First-principles data

We ran r2SCAN+rVV10 on rhombohedral Hg and found that its V/N is 24.9 Å³/atom. Experimentally, it has a volume of 23.35 Å³/atom (diffraction). We ran r2SCAN on Sc5AsS4 (C2/m) and found that its V/N is 18.2 Å³/atom.